DFT results

formula	space group	system	theory	result
monoclinic LaGdSiO5	P2_1/c	-	PBEsol ΔSCF, scaled to measurement	lowest Ce³⁺ 4f–5d absorption energy 3.64 eV; Ce³⁺ 5d–4f emission energy 3.09 eV
KBa7Bi3Te3	R3	-	r2SCAN+rVV10	D_calc 5.75 g/cc; ΔE vs. competing phases 19 meV per atom; cohesive energy 3.79 eV/atom
monoclinic Mn2FeCoAl4	C2/m	-	DFT (r2SCAN)	max. atomic moment 3.11 μ_B; net magnetization 0.00 T; absolute DOS spin polarization at EF 0.00 %
Ti4SnO10	P-1	(111) surface	DFT (r2SCAN)	surface energy σ 0.9 J m⁻²
triclinic FeSi22O44(PO4)	P1	-	DFT (r2SCAN)	ΔE vs. competing phases 27 meV per atom
orthorhombic ErCo3Si2	Imma	-	DFT (r2SCAN)	incompressibility 188 GPa
monoclinic MgZn5O6	Cm	-	DFT (r2SCAN)	formation energy -1.8 eV/atom
monoclinic K8Zn4Ge4O15	P2_1	-	DFT (r2SCAN)	elastic shear modulus 29 GPa; tensile modulus 76 GPa
monoclinic Ba8O(O2)7	C2/m	-	DD-RSH-CAM with spin-orbit coupling	computed energy gap 5.6 eV
(11-22)-oriented hexagonal YZrRe4 surface	P6_3mc	-	DFT (r2SCAN)	surface energy σ 2.7 J m⁻²
Li2HfSe3	C2/m	-	DFT (r2SCAN)	net magnetization 0.0 μB per atom
LaGdAl2O6	R32	-	DFT (r2SCAN)	D_calc 6.97 g/cc; ΔE vs. competing phases 17 meV per atom; cohesive energy 6.80 eV/atom